Simulation summary

PbSi₅C₅Sn [Cm] by PET-OMat-S (machine-learned potential) -> mean atomic volume 13.6 Å³/atom
TiWRuCu [P4mm], on the lattice of TiWAgCu by LAK -> D(E) averaged from about 0.2 eV below to about 0.2 eV above EF 0.567 states/eV per atom, Fermi velocity averaged over the Fermi surface 3.590 10⁵ m/s
PtNi₃Al₄ [P4/mmm], [110] axis strained uniaxially by -4.5% by DFT-PBEsol -> lattice constant a 2.808 Å, cell length c 12.41 Å, mass density 8.133 g/cm³, mean NN distance 2.473 Å, shortest Al–neighbor distance in the first coordination shell 2.447 Å, longest Al bond length in the first coordination shell 2.955 Å
Sr₂Cu₃O₄Br₂ [I4/mmm] by DFT-r2SCAN -> magnetic moment per atom 0.09 μB/atom
strontium zinc tungstate [P2₁/c], (001) biaxial strain, ε = +2% by DFT (LDA) -> longest O bond length in the first coordination shell 2.134 Å, lattice strain Δd/d0 of the (001) planes -2.025 %
indium nitride by DFT-PBEsol (remark: without LO-TO splitting) -> highest optical phonon frequency at Γ 561 cm^-1; vs measured: InN (F-43m): highest zone-centre phonon = 457 cm⁻¹ (film, Raman scattering)
Pb₂ZrRuO₆ [Fm3̄m] by MACE-MPA-0 (machine-learned potential) -> Hill shear modulus 54.15 GPa, E_Hill 146.1 GPa, C11 273.0 GPa, C12 106.1 GPa, C44 40.25 GPa
alpha-cuprous aluminum tetrachloride by PBEsol+D3(BJ) -> conduction-band effective mass 0.40 mₑ